DFT results

Task: estimate the DFT (r2SCAN) result for VCo2B4 (P42/mmc).
Answer: magnetic moment 0.00 μB/atom

Q: What does r2SCAN+U, with Eu²⁺ and U = 5 eV give for orthorhombic europium(II) tetraborate (Pmn2_1)?
A: The position of the lowest empty 4f level by r2SCAN+U is 13.3 eV and the position of the highest filled 4f level by r2SCAN+U is 2.5 eV.

Q: What does DFT-PBE give for orthorhombic thallium(I) metavanadate (Pbcm)?
A: The formation energy is -1.96 eV/atom.

Q: What does r2SCAN+rVV10 give for rhombohedral hafnium oxysulfide (R-3m)?
A: The magnetic moment is 0.00 μB/atom.

Task: estimate the r2SCAN+U result for rhombohedral AlCoF6Na (R3).
Answer: formation energy -3.17 eV/atom

Q: What does r2SCAN+rVV10 give for HgO (R-3c)?
A: The magnetic moment is 0.00 μB/atom.

Q: What does DFT (r2SCAN) give for tetragonal Ca2Na2O10Ta3 (I4/mmm)?
A: The volume is 13.0 Å³/atom.
In the lab, it shows a volume of 12.73 Å³/atom (diffraction).

Q: What does hybrid DFT (HSE06) give for tetragonal CsHgIn2Sb3 (P4_2/mmc)?
A: The calculated band gap is 0.00 eV.

Task: estimate the DFT (r2SCAN) result for hexagonal C40 titanium disilicide.
Answer: formation energy -0.51 eV/atom
Experimentally, TiSi2 (Fddd) has a formation enthalpy of -171 kJ/mol (solute-solvent drop calorimetry).

Q: What does DFT (r2SCAN) give for La2Hf2Ta2N5 (R-3m)?
A: The volume is 14.0 Å³/atom.

Task: estimate the a learned potential, which relaxed it where DFT didn't result for rhombohedral Be4C3Ta (R-3m).
Answer: volume, as a learned potential alone relaxes it 7.84 Å³ per atom, formation energy, as a learned potential alone relaxes it -0.386 eV per atom and energy above rivals, as a learned potential alone relaxes it 61 meV per atom

Task: estimate the r2SCAN+U result for monoclinic LiMnO4Ti (C2/m).
Answer: density 3.84 g/cm³ and energy above competing phases 60 meV/atom

Task: estimate the PET-MAD, harmonic (on a structure that the potential relaxed and DFT didn't) result for BiIr2SbS2 (P21).
Answer: lowest optical phonon at Γ (negative if imaginary) by a learned potential 90 cm⁻¹, highest phonon at Γ without the LO shift by a learned potential 338 cm⁻¹, lowest phonon among the waves that double the cell (negative if imaginary) by a learned potential 60 cm⁻¹, most imaginary phonon (negative, or 0 if there is none) by a learned potential 0 cm⁻¹, top of the phonon spectrum by a learned potential 338 cm⁻¹ and mean phonon frequency by a learned potential 194 cm⁻¹

Q: What does DFT (r2SCAN) give for hexagonal Mo2N3V (P6_3/mcm)?
A: The formation energy is -0.73 eV/atom.

Q: What does the Bethe-Salpeter equation (on r2SCAN's bands) give for rhombohedral Ca2MoO6Sr (R3) (gap: HSE06)?
A: The binding energy of the lowest singlet exciton by the Bethe-Salpeter equation is 1.474 eV, the height of the first bright exciton above the lowest singlet is 505 meV, the total oscillator strength of the first bright exciton is 0.20 per nm³, the best-polarised oscillator strength of the first bright exciton is 0.6 per nm³ and the height of the lowest singlet exciton above the lowest triplet is 332.2 meV.

Task: estimate the DFT (r2SCAN) result for orthorhombic BiClMnS2 (Pnma).
Answer: density 5.33 g/cm³, energy above competing phases -19 meV/atom and cohesive energy 3.49 eV/atom